Computed values

At the PBEsol+DMFT level, Cu2SrO3 [Pmmn, no. 59] shows a computed E_gap of 1.29 eV.
According to HSE06 hybrid DFT, strontium metaplumbate [I4/mcm, no. 140] has a computed E_gap of 0.86 eV. Experiment gives SrPbO3 (Pnma) a band gap of 1.76 eV (optical).
At the HSE06 hybrid DFT level, B4BiAsSb2 [Amm2, no. 38] (-0.8% biaxial strain in the (001) plane) shows an optical absorption threshold at 10 per micron of 3.311 eV, a R at 589 nm of 29.24 %, a RI at 589 nm of 3.355, an extinction coefficient κ (λ = 589 nm) of 0.025, a RI at 193 nm of 2.441 and an extinction coefficient κ (λ = 193 nm) of 3.235.
At the MACE-MPA-0 (machine-learned potential) level, strontia [P63/mmc, no. 194] shows a Debye temperature from elastic constants of 321.0 K. Experimentally, SrO (rock salt, Fm-3m) has a Debye temperature of 437.8 K (298 K, from elastic constants, Hill average of single-crystal elastic constants, ultrasonic pulse).
According to DFT (PBEsol), PbTiScN [P-6m2, no. 187] has a longitudinal wave velocity of the polycrystalline aggregate of 5.213 km s⁻¹, a speed of sound (shear waves, polycrystal) of 3.013 km s⁻¹ and a Debye temperature from elastic constants of 396.7 K.
At the BEEF-vdW level, VS3 [P-1, no. 2] (+4.5% shear strain between [100] and [010]) shows a net spin moment of 0.00 μB per atom.
At the PET-OMat-S (machine-learned potential) level, Hf3ZrSi3Ge [Pm, no. 6] shows a Hill shear modulus of 82.83 GPa, an E_Hill of 207.8 GPa, a Poisson's ratio from the Hill-averaged bulk and shear moduli of 0.255, a longitudinal wave velocity of the polycrystalline aggregate of 5.216 km s⁻¹, a speed of sound (shear waves, polycrystal) of 2.993 km s⁻¹ and a Debye temperature from elastic constants of 380.6 K.
According to DFT-LDA, Mo3GaC2 [P63/mmc] has a mean density of states in a window of roughly ±0.4 eV centred on E_F of 0.687 states/eV per atom.
According to SOGGA11, WNb2ZrC4 [C2/m, no. 12] has a cell volume per atom of 11.4 Å^3/atom.
At the r2SCAN+SOC level, ULa6O12 [R-3, no. 148] (remark: doubtful) shows an orientationally averaged effective hole mass (harmonic average) of 4.416 m0.
At the EAM (force field) level, Al2TiTa2W3 [Pm, no. 6] shows a cell volume per atom of 17.5 Å^3/atom.
According to r2SCAN meta-GGA, Sn2AuPd [P-3m1, no. 164] (at 2 GPa) has a mean density of states in a window of roughly ±0.2 eV centred on E_F of 0.318 states/eV per atom, an average band velocity magnitude at E_F of 10.31 10⁵ m/s, a Hill shear modulus of 29.59 GPa, an E_Hill of 81.68 GPa, a single-crystal elastic constant C11 of 137.9 GPa and a single-crystal elastic constant C12 of 108.1 GPa.
At the SevenNet-0 (machine-learned potential) level, Al3CuCo2 [P3m1, no. 156] (remark: without LO-TO splitting) shows a highest phonon wavenumber at q = 0 (without LO–TO splitting) of 352 cm^-1.
At the r2SCAN meta-GGA level, Sn2Cd4SeTe5 [P3m1, no. 156] shows a computed E_gap of 0.00 eV.
At the GFN1-xTB (tight binding) level, In4BPAs4 [Imm2] (remark: without LO-TO splitting) shows a highest phonon wavenumber at q = 0 (without LO–TO splitting) of 502 cm^-1.
At the r2SCAN meta-GGA level, GaAlNb2Zr2 [I4mm, no. 107] shows a cell volume per atom of 19.2 Å^3/atom.
At the rMS-RPBEl level, Cu2Ni2IrCo [C2/m, no. 12] (on the lattice of CoIrPt2Cu2) shows a mean density of states in a window of roughly ±0.2 eV centred on E_F of 1.052 states/eV per atom, a spin polarization near E_F of -46.51 % and a maximum atom-resolved spin moment of 2.091 μB.
At the r2SCANh level, CHF3 [P63, no. 173] (at 8 GPa) shows a computed E_gap of 12.20 eV.
At the r2SCAN meta-GGA level, CdCuAgY [F-43m, no. 216] shows a mass density of 7.917 g/cm³, a mean nearest-neighbour distance of 2.939 Å, a lattice parameter a of 6.788 Å and an average of the 8 shortest interatomic distances from the Cd site of 2.939 Å.
According to HSE06 hybrid DFT, Ba5Sb2OTe [P4/mmm, no. 123] (on the lattice of Ba5Sb2OSe) has a mean nearest-neighbour distance of 3.099 Å and an average of the 2 shortest interatomic distances from the Te site of 3.280 Å.
According to PBEsol+U, MnLaSbO6 [P312, no. 149] (at 3 GPa) has a cell volume per atom of 12.9 Å^3/atom.
According to RPA@r2SCAN, Sn2AuNi2 [P3m1, no. 156] has a formation enthalpy of -0.20 eV atom⁻¹.
According to r2SCAN meta-GGA, IrTi [P4/mmm, no. 123] (-1.6% uniaxial strain along [110]) has a cell volume per atom of 14.8 Å^3/atom. As measured, unstrained IrTi (P4/mmm) has a volume of 14.74 Å³/atom (diffraction).
According to r2SCAN meta-GGA, cadmium metasilicate [R-3, no. 148] has a computed E_gap of 3.03 eV. As measured, CdSiO3 (P21/c) has a band gap of 5.1 eV (powder, 10 K, synchrotron UV-VUV luminescence excitation edge).
According to DFT (PBEsol), HfPt2Al [Fm-3m] has a mean density of states in a window of roughly ±0.2 eV centred on E_F of 0.526 states/eV per atom and an average band velocity magnitude at E_F of 6.473 10⁵ m/s.
According to r2SCAN meta-GGA, PdLaSi2 [Cmcm, no. 63] (+1.5% biaxial strain in the (001) plane) has a distance from silicon to the furthest atom in its first coordination sphere of 2.503 Å and an out-of-plane strain ε_⊥ for the (001) orientation of -1.301 %.
According to r2SCAN+SOC, Pt3Mo [Pmmm, no. 47] has a computed E_gap of 0.00 eV.
At the N12 level, Pd4In3Sn3 [P2/c] (remark: doubtful: it includes the strain energy of another functional's geometry) shows a formation enthalpy of -0.46 eV atom⁻¹.
According to DFT (PBEsol), Bi3Ba7S2 [I4/mmm, no. 139] has a mean density of states in a window of roughly ±0.4 eV centred on E_F of 0.423 states/eV per atom.
At the PET-MAD-S 1.6 (machine-learned potential) level, Ag2CaBaTe2F2 [P4mm, no. 99] shows a cell volume per atom of 23.0 Å^3/atom.
According to r2SCAN meta-GGA, PtRh4 [R-3m, no. 166] (on the lattice of Rh4Ni) has a mean density of states in a window of roughly ±0.2 eV centred on E_F of 1.167 states/eV per atom.
At the r2SCAN meta-GGA level, CaFeIrGe2 [F222] (F222 order) shows a mean density of states in a window of roughly ±0.4 eV centred on E_F of 0.442 states/eV per atom, a spin polarization near E_F of -5.01 %, a maximum atom-resolved spin moment of 2.790 μB and an energy relative to the I-4m2 ordering of -8.121 meV/atom.